When PdHf₂Sb₃ (space group #115) is calculated with PBEsol + SOC, the ωp (E ∥ a) is 4.4 eV and the ωp (E ∥ c) is 1.7 eV.
We ran r²SCAN on beta-SnLi (space group #141) and found that its ωp (E ∥ a) is 4.8 eV and its ωp (E ∥ c) is 4.9 eV.
We ran r²SCAN on Sn₃NiSr (space group #107) and found that its ωp (E ∥ a) is 4.5 eV and its ωp (E ∥ c) is 3.8 eV.
We ran r²SCAN on SnAl₅Ba₅ (space group #187) and found that its plasma frequency is 2.3 eV, its square root of the mean-square Fermi velocity is 0.52 ×10⁶ m/s, its logarithmic average phonon frequency ω_log is 10 meV, its λ-weighted rms phonon frequency √⟨ω²⟩ is 16 meV, its Eliashberg function moment 2∫ω α²F(ω) dω is 75 meV² and its phonon energy at which the cumulative electron-phonon coupling λ(ω) reaches half its total is 10 meV.
When L12 TiIr3 (space group Pm-3m) is calculated with PBEsol + SOC, the plasma frequency is 5.6 eV, the square root of the mean-square Fermi velocity is 0.50 ×10⁶ m/s, the Fermi-level density of states g(EF) summed over spin is 0.69 per eV per atom, the λe-ph is 0.38, the electron-phonon coupling parameter for transport is 0.38 and the phonon energy at 50% of the integrated transport EPC strength λtr is 19 meV.
We ran r²SCAN on AlMg₁₆Ba₂ (space group #160) and found that its ωp (E ∥ a) is 2.8 eV and its ωp (E ∥ c) is 3.0 eV.
We ran PBEsol + SOC on C14 Laves phase Re₂Zr and found that its plasma frequency is 3.3 eV, its square root of the mean-square Fermi velocity is 0.27 ×10⁶ m/s, its Fermi-level density of states g(EF) summed over spin is 0.98 per eV per atom, its λe-ph is 0.88, its electron-phonon coupling parameter for transport is 0.91 and its phonon energy at 50% of the integrated transport EPC strength λtr is 15 meV. Experimentally, it has an electron–phonon coupling constant of 0.7 (hexagonal MgZn2-type C14 Laves phase, ceramic, by McMillan's formula, specific heat with McMillan formula).
When TiW (space group Amm2) is calculated with r²SCAN, the ωp (E ∥ a) is 4.1 eV, the plasma frequency along the b axis is 5.1 eV and the ωp (E ∥ c) is 4.3 eV.